First-principles data

formula  space group  system  experiment  functional  remark  result
MgCd2Zn5Se8  P3m1  -  -  PBEsol  -  bulk modulus B0 58 GPa
Cd₂SSe  I4₁/amd  biaxially strained by +1.5% in the (001) plane  -  r2SCAN  -  a 5.659 angstrom; lattice constant c 11.01 angstrom; density 6.329 g/cm3; mean distance to the closest neighbouring atom 2.713 angstrom; shortest Cd nearest-neighbour distance 2.675 angstrom; longest center-to-vertex distance in the Cd coordination polyhedron 2.831 angstrom
Sc₂ZrGa  P4/mmm  -  -  SG4  -  ρ0λ along c 19.48 10⁻¹⁶ Ω m²
Mo₂Al  Cmcm  -  -  PBEsol  -  V/N 15.1 Å³/atom
Ba₃B₂Ti₃O₁₂  P-62m  -  -  PBEsol  -  minimum optical phonon frequency ω_min at the Γ point (imaginary modes negative) -126.0 1/cm; average high-frequency dielectric constant 5.058; directionally averaged long-wavelength refractive index 2.249; linear birefringence (e-ray index minus o-ray index) 0.187
PtSeO4  I-4  -  -  PBEsol  -  ΔEf -0.40 eV per atom
Mg₄ZnO₅  R-3m  -  -  r2SCAN  without LO-TO splitting  ω_max(Γ) 687 1/cm
Ag4S3O3  P1  -  -  MN15-L  -  calculated electronic band gap 0.45 eV
Ti2Pt2NiCuAl2  P-4m2  -3% uniaxial strain along [001]  -  PBEsol  -  minimum optical phonon frequency ω_min at the Γ point (imaginary modes negative) -42.17 1/cm
LiScC  F-43m  +2% strain along [111], no Poisson relaxation  -  PBEsol  -  calculated electronic band gap 0.90 eV
Sc3GaAlN5  R3m  +3% uniaxial strain along [0001], other dimensions held  -  HSEsol  -  calculated electronic band gap 3.18 eV
LaInO  P4/nmm  -  -  HSE06  -  calculated electronic band gap 0.00 eV
Sr₂IrCd  Cm  -  -  PBEsol  -  density of states within about 0.2 eV of the Fermi energy 0.704 states/eV per atom; ⟨vF⟩ 3.962 10⁵ m/s; Hill-averaged shear modulus GH 7.90 GPa; Young's modulus (Voigt–Reuss–Hill average) 21.40 GPa; VRH Poisson's ratio 0.355; polycrystalline P-wave velocity 2.455 km s⁻¹
AlNbO₄  I-4m2  relaxed from I-4m2  -  MACE-MPA-0 (machine-learned potential)  without LO-TO splitting  ω_max(Γ) 655 1/cm
LiLa₂O₃H  Immm  -  -  HSE06  -  calculated electronic band gap 3.15 eV
Hf₂WAl₃  R-3m  +3% strain along [0001], no Poisson relaxation  -  PBEsol  -  density of states within about 0.2 eV of the Fermi energy 0.662 states/eV per atom; strain energy Es 12.62 meV per atom; tension-positive uniaxial stress 7.632 GPa
PbS  P2₁/m  pressurized to 6 GPa  PbS (Fm-3m) at ambient pressure: volume 26.06 Å³/atom (250 K, diffraction)  HSE06  -  V/N 25.6 Å³/atom
Ag₂AuIn  P4/mmm  -  -  r2SCAN-L  -  V/N 18.9 Å³/atom
Lu₂CN₂O₂  P6₃/mmc  -  -  HSE06  -  calculated direct gap Eg,dir 5.174 eV
TiRuNi₂  P4/mmm  -  -  r2SCAN  -  ΔEf -0.37 eV per atom
Cd₄SSe₂Te  P4mm  -  -  PBEsol  -  bulk modulus B0 56 GPa
Sc₂N  I4₁/amd  -  -  PBEsol  -  elastic stiffness coefficient c33 166.3 GPa; elastic stiffness coefficient c44 88.93 GPa; VRH Poisson's ratio 0.227; polycrystalline P-wave velocity 7.793 km s⁻¹; transverse wave speed cT in a polycrystalline solid 4.629 km s⁻¹; Debye temperature from elastic constants 611.7 K
BaGa  R-3m  uniaxially strained by +1.5% along [11-20]  -  PBEsol  -  minimum optical phonon frequency ω_min at the Γ point (imaginary modes negative) 35.91 1/cm
SrCuH₄  I4/mcm  -  -  PBEsol  without LO-TO splitting  ω_max(Γ) 1581 1/cm